Computed values

## InGa3As4 in P-4m2
LDA results
cell volume per atom: 23.5 Å3/atom

## Nb, pressurized to 3 GPa
PET-OMAD-S (machine-learned potential) results
cell volume per atom: 17.2 Å3/atom
experiment: Nb (Im-3m) at ambient pressure: volume 18.07 Å³/atom (diffraction)

## PtAlCu2 in I-4m2
r2SCAN results
cell volume per atom: 13.0 Å3/atom

## PtGe in P63mc
PBEsol results
cell volume per atom: 16.9 Å3/atom
experiment: PtGe (Pnma): volume 16.14 Å³/atom (diffraction)